DFT results

MoSTe (space group Cm, #8), ultrathin sheet, 1 layer thick
functional: LDA
remark: doubtful: it includes the strain energy of another functional's geometry
E_form: -0.61 eV per atom

stishovite (silica) (space group P4₂/mnm, #136), (100) surface plane, 6.3 Å thin film
functional: LAK
valence band maximum below the vacuum level: 9.19 eV
experiment: SiO2 (amorphous): ionisation energy 9.4 eV

Al5P3Sb2 (space group I-4m2), (100) surface, 8.1 Å film
functional: GGA-PBEsol
computed energy gap: 0.55 eV

ZnBi₂O₆ (space group Pmn2₁, #31)
functional: MACE-MPA-0 (machine-learned potential)
compression modulus: 79 GPa

CdGeI₄ (space group Pm, #6), ultrathin sheet, 3-layer stack
functional: r²SCAN+rVV10
E_vac − E_CBM: 3.87 eV

In₃GaP₄ (space group P4̄3m, #215)
functional: LDA
G_Hill: 37.97 GPa
Young's modulus E in the Hill approximation: 97.47 GPa
energy relative to the composition-weighted average of InP and GaP in their F4̄3m forms: 16.66 meV per atom
VRH Poisson's ratio: 0.283
HV (empirical estimate): 5.734 GPa
vL (polycrystal): 5.144 km s⁻¹

NaLiTaNbO6 (space group R3)
functional: RPBE
E_form: -2.48 eV per atom

B₆N₅P (space group R3, #146), O incorporated on the N sublattice (O_N) (site 2 of 3), 1 of 20 replaced
functional: SCAN
computed largest eigenvalue gap in the neighborhood of the Fermi level: 2.762 eV
computed HOMO-LUMO energy gap ΔEHL: 1.438 eV

rhombohedral antimony triiodide, ultrathin sheet, 2-layer stack
functional: HSE
computed smallest direct gap: 2.717 eV
experiment: bulk SbI3 (R-3): band gap 2.3 eV

α-tin monoxide (space group P4/nmm, #129)
functional: r²SCAN+rVV10
DOS within ~0.2 eV of EF: 0.038 states/eV per atom

Ga₃Al₅Sb₇As (space group P1, #1)
functional: PET-OMat-S+D3(BJ) (machine-learned potential)
average volume per atom: 28.2 Å³/atom

2H-aluminum nitride, (112̄0) surface plane, 6.2 Å thin film
functional: GGA-PBEsol
E_vac − E_CBM: 3.10 eV
experiment: AlN (P63mc): electron affinity 1.9 eV

Bi₄P₂Te₅Se (space group P3m1, #156), neutral Te vacancy defect (v_Te) (site 2 of 5), 36-atom host supercell
functional: HSE
remark: doubtful: the step to a band edge, which was taken from another method's bands, may not hold here
computed HOMO-LUMO energy gap ΔEHL: 0.000 eV

Sn5GeS3Se3, sheet
functional: GGA-PBE
remark: doubtful
E_vac − E_CBM: 3.37 eV

β-germanium nitride, neutral Ge vacancy defect (v_Ge), 28-atom host supercell
functional: r²SCAN+D3(BJ)
total spin moment per cell: 4 μ_B
largest atomic spin magnetic moment: 0.685 μ_B

VCo₂Si₆ (space group P3̄m1, #164), In incorporated on the Si sublattice (In_Si) (next to 1 Co, 3 Si and 3 V), 1 of 24 replaced
functional: LDA
remark: doubtful: it includes the strain energy of another functional's geometry
substitution energy: 1.32 eV

Al₃P₂As (space group P3m1, #156), (112̄0) surface plane, 7.8 Å thin film
functional: GGA-PBEsol
computed energy gap: 1.18 eV

RuCoNiCu (space group I-4m2), (100) surface, 3.6 Å film
functional: GGA-PBE
remark: doubtful: the gap is so narrow that the bands may be crossed or inverted
computed energy gap: 0.05 eV

GST124 (space group R3m, #160), ultrathin sheet, 1 layer thick
functional: HSEsol
remark: doubtful
E_vac − E_CBM: 5.11 eV

rock-salt indium nitride, (001) surface plane, 7.1 Å thin film
functional: MACE-MPA-0 (machine-learned potential)
E_surf: 0.77 J m⁻²

Ni₂GeSi, thin (100)-oriented layer, ≈9 Å thick, Ge → Sn substitution at the outermost Ge sites
functional: LDA
nearest-neighbor distance averaged over all atoms: 2.311 angstrom
thickness d from the bottommost to the topmost atom: 8.671 angstrom
nearest-neighbor distance between a substituted site and the rest of the film: 2.535 angstrom

GeSi₅ (space group Imm2, #44), (100) surface plane, 3.9-Å-thick slab passivated with hydrogen
functional: GGA-PBE
remark: doubtful: it includes the strain energy of another functional's geometry
γ (relative to bulk and molecular H₂): 0.120 J m⁻²

SrPbHfTiO₆ (space group I4̄, #82)
functional: SCAN
remark: doubtful: it includes the strain energy of another functional's geometry
E_form: -3.16 eV per atom

alpha-Ga4GeO8 (space group C2/m)
functional: GGA-PBEsol
lattice parameter along the a axis: 12.24 angstrom
lattice parameter b: 3.015 angstrom
unit-cell parameter c: 9.412 angstrom
experiment: a = 12.169, b = 3.005, c = 9.414 Å (diffraction, on the paper's own axes)

TiZrS₂Se₂ (space group P3̄m1, #164), neutral Ti vacancy defect (v_Ti), 24-atom host supercell
functional: LDA
DOS within ~0.4 eV of EF: 0.446 states/eV per atom

Sn₃SiGe₄ (space group P3m1, #156), In incorporated on the Si sublattice (In_Si), 1 of 4 replaced
functional: PET-OMat-S (machine-learned potential)
substitution energy: -0.14 eV

HfNb₃Ti₂C₆ (space group C2/m, #12), (100) surface plane, 13.3 Å thin film
functional: PET-OMat-S (machine-learned potential)
E_surf: 1.48 J m⁻²

MnFeP2Te6, sheet
functional: GGA-PBEsol
remark: doubtful
total magnetic moment per atom: 0.29 Bohr magnetons per atom

LiNbO3-type lithium tantalate
functional: HSE06@PBE
computed smallest direct gap: 5.676 eV
experiment: smallest direct gap 4.9 eV (298 K)

pyrite copper disulfide, (001) surface plane, 8.7 Å thin film
functional: GGA-PBE
DOS within ~0.2 eV of EF: 0.613 states/eV per atom

SnSi₂ (space group I4₁/amd, #141)
functional: AM05
remark: doubtful: it includes the strain energy of another functional's geometry
E_form: 0.14 eV per atom

B1 cesium chloride, (001) surface plane, 10.3 Å thin film
functional: vdW-DF-C09
E_surf: 0.23 J m⁻²